Computed values

Formula; Symmetry; System; Functional; Remark; Result; measured
Bi2RuFeO6; R3, No. 146; -; RPBE; "not the ground state; doubtful: it includes the strain energy of another functional's geometry"; formation energy per atom -0.88 eV atom⁻¹; -
SnGe2; Pnnm, No. 58; -; PBE; -; "unit-cell parameter a 6.404 Å; b 7.246 Å; c 3.138 Å; crystallographic density Dx 6.020 g/cc; average nearest-neighbor distance ⟨dNN⟩ 2.648 Å"; -
Sc2BiFeO6; R3; -; PBE; -; highest spin moment of any atom 4.135 Bohr magnetons; -
TiWO5; Pmn21; -; PBE; -; "unit-cell parameter a 3.802 Å; b 3.940 Å; c 12.65 Å; crystallographic density Dx 5.462 g/cc; average nearest-neighbor distance ⟨dNN⟩ 1.807 Å; shortest O–neighbor distance in the first coordination shell 1.687 Å"; -
HfSiC2; P3m1; -; PBE; -; "C13 100.7 GPa; C33 336.8 GPa; C44 14.05 GPa; Poisson's ratio (Voigt–Reuss–Hill average) 0.370"; -
LiC; Immm, No. 71; -; PBEsol; -; cell volume per atom 11.6 Å³/atom; volume 11.99 Å³/atom (diffraction)
MoVS4; P-3m1, No. 164; +0.5% [1-100] uniaxial strain; LAK; -; calculated energy gap 0.00 eV; -
NiFePBr; -; sheet, +0.8% uniaxial strain in its plane, at right angles to a shortest lattice vector; PET-OMat-S (machine-learned potential); -; lowest ω_opt(Γ) (< 0 if imaginary) 89.82 1/cm; -